| Formula | Symmetry | Method | Remark | Calculated band gap Eg [eV] | observed |
|---|---|---|---|---|---|
| ordered K0.5Li0.5NbO3 | P4mm | HSE06+D3 | - | 2.2 | - |
| Ba2OSe | P4/nmm | r²SCAN | - | 2.5 | - |
| Rb3AlS3 | C2/m | HSE06 | - | 3.8 | - |
| Ba3PbNd8Pd4O20 | P1 | r²SCAN | 4f levels left out | 2.7 | - |
| K2Re3Se6 | C2/c | HSE06 | - | 1.9 | - |
| Na2Zn3PdCl12 | P-31m | rev-vdW-DF2 | - | 1.7 | - |
| spinel zinc gallate | - | evGW0 | - | 5.3 | - |
| cubic silver(I) molybdate | - | HSE06 | - | 3.6 | optical gap 3.38 eV (the highest of five samples, the lowest being 3.30 eV, at an unstated temperature, by diffuse reflectance, on a powder) |
| ErRh3B2 | P6/mmm | r²SCAN | 4f levels left out | 0.0 | - |
| trigonal yttrium oxyfluoride | - | r²SCAN | - | 5.5 | band gap 7.2 eV (powder) |
| Al2GeSe4 | P1 | HSE06 | - | 2.5 | - |
| Th3RuIr2Sn3 | P-62m | r²SCAN | - | 0.0 | - |
| NbReO6 | P21 | HSE06 | - | 2.6 | - |
| sodium hexafluorophosphate (NaPF6) | Fm-3m | GW (G₀W₀@r2SCAN) | - | 13.5 | - |
| Mg2Pt | Fddd | r²SCAN | - | 0.0 | - |
| Na2SrCuH5 | I4/mcm | r²SCAN | - | 2.3 | - |
| rock-salt indium(III) nitride | Fm-3m | r2SCAN+rVV10 | - | 0.5 | InN (P63mc): band gap 0.7 eV (approximate) |
| Rb3GaO3 | C2/m | HSE06 | - | 4.1 | - |
| La3Ni2IrAl3 | P-62m | r²SCAN | - | 0.0 | - |
| hafnium disulphide (HfS2) | P63/mmc | HSE06 | - | 0.9 | HfS2 (C6): band gap 1.96 eV (indirect) |
| Cs2SnI2Cl2 | Fmm2 | r2SCAN+rVV10 | - | 1.7 | Cs2SnI2Cl2 (I4/mmm): band gap 2.62 eV |
| ThSiSe | I4/mmm | r2SCAN+rVV10 | - | 0.0 | - |
| Tl2Cu2SiO4 | C2/c | HSE06 | - | 2.8 | - |
| K5LiSc6Cl12F12 | P21 | HSE06 | - | 6.0 | - |
| Na2RaSrAs2 | P4/nmm | r2SCAN+rVV10 | - | 0.7 | - |
| indium(I) iodide (InI) | Fm-3m | DD-r2SCANH with spin-orbit coupling | - | 2.0 | - |
| Cs2BiF5 | P-1 | r²SCAN | - | 5.6 | - |
| La2SeS2 | Pnma | HSE06 | - | 1.5 | - |
| Re3Se4Cl | P-1 | r2SCAN+rVV10 | - | 1.3 | optical gap 1.48 eV (photoluminescence) |
| Ra2BaZrO5 | P4/nmm | r²SCAN | - | 2.7 | - |
| Pb3(BO3)2 | C2/m | vdW-DF3-opt2 | - | 2.7 | - |
| PbPo(BO3)2 | R-3 | HSE06 | - | 3.8 | - |